When MgSiO₃ majorite is calculated with r²SCAN, the atomic volume is 9.5 Å^3/atom. When MgSiO3 (Pbca) is measured, the volume is 10.40 Å³/atom (diffraction).

We ran PBEsol on Zr₂CuP (No. 11) and found that its atomic volume is 17.7 Å^3/atom.

We ran r²SCAN on AuHg₈ (No. 166) and found that its atomic volume is 25.1 Å^3/atom.

We ran r²SCAN on HfMoO₄(TeO₃) (No. 156) (spin-restricted) and found that its atomic volume is 14.8 Å^3/atom.

We ran r²SCAN on Ba₂Cu₅P₇ (No. 115) and found that its atomic volume is 19.0 Å^3/atom.

When chalcopyrite ZnSiP₂ is calculated with LAK, the atomic volume is 19.4 Å^3/atom.

We ran r²SCAN on LiZr₂OsCu₂ (No. 164) and found that its atomic volume is 16.1 Å^3/atom.

When RbNa₂NiO₂ (No. 139) is calculated with r²SCAN, the atomic volume is 16.8 Å^3/atom.

When Pd5In3 (Pbam) is calculated with PBE, the atomic volume is 17.2 Å^3/atom. Measurements on it find a volume of 16.35 Å³/atom (diffraction).

We ran r²SCAN on KCuO₂ (No. 63) and found that its atomic volume is 17.3 Å^3/atom. Experimentally, it has a volume of 17.33 Å³/atom (diffraction).

We ran r2SCAN+rVV10 on RaBaSiS₄ (No. 62) and found that its atomic volume is 27.9 Å^3/atom.

When KMgH3 (Pm-3m) is calculated with r2SCAN+rVV10, the atomic volume is 12.6 Å^3/atom. Experiment gives it a volume of 13.04 Å³/atom (diffraction).

We ran r²SCAN on Li₃Al₂H₈(BH₄) (No. 1) and found that its atomic volume is 12.2 Å^3/atom.

We ran PBE on pyrite-type PdAs₂ and found that its atomic volume is 18.7 Å^3/atom. In the lab, it shows a volume of 17.81 Å³/atom (diffraction).

We ran r²SCAN on Ir₅Cu₃ (No. 187) and found that its atomic volume is 13.4 Å^3/atom.

When RbCoF₄ (No. 123) is calculated with r2SCAN+U, the atomic volume is 15.7 Å^3/atom.

When Mn₇Rh₂ (No. 12) is calculated with r²SCAN, the atomic volume is 14.2 Å^3/atom.

When ordered Cs₀.₂₅K₀.₇₅F (No. 214) is calculated with HSE06, the atomic volume is 21.6 Å^3/atom.

When NiMnSb₂O₆ (No. 146) is calculated with PBE, the atomic volume is 12.2 Å^3/atom.

We ran r²SCAN on NaBaMnRuO6 (F-43m) and found that its atomic volume is 11.5 Å^3/atom.

We ran r²SCAN on Ba₄Sr₂Bi₂O₁₁ (No. 1) and found that its atomic volume is 17.7 Å^3/atom.

We ran PBE on Sc₂O₃ (No. 15) (spin-restricted) and found that its atomic volume is 12.8 Å^3/atom. As measured, Sc2O3 (Ia-3) has a volume of 11.89 Å³/atom (296 K, diffraction).

We ran r²SCAN on Rb₂Co₂O₅ (No. 155) and found that its atomic volume is 20.1 Å^3/atom.

When PrCuO₂ (No. 166) is calculated with r²SCAN, the atomic volume is 17.6 Å^3/atom. In the lab, PrCuO2 (R-3m) shows a volume of 17.34 Å³/atom (diffraction).

When PbLu2F8 (Cm) is calculated with HSE06, the atomic volume is 13.5 Å^3/atom.

We ran r2SCAN+U on LiMnF₃ (No. 161) and found that its atomic volume is 11.0 Å^3/atom.

When BeTiO3 (Fddd) is calculated with r²SCAN, the atomic volume is 9.2 Å^3/atom.

When YGe2SbSe6 (R3) is calculated with rev-vdW-DF2, the atomic volume is 27.2 Å^3/atom.

When Ho₃Tl₅ (No. 63) is calculated with PBE, the atomic volume is 27.0 Å^3/atom.

We ran r²SCAN on Fe2P-type CoNiP and found that its atomic volume is 10.5 Å^3/atom.

We ran r2SCAN+D4 on C₅H₂NCl₅ (No. 8) (spin-restricted) and found that its atomic volume is 18.6 Å^3/atom.

We ran r²SCAN on LiSbS₂ (No. 15) and found that its atomic volume is 21.6 Å^3/atom.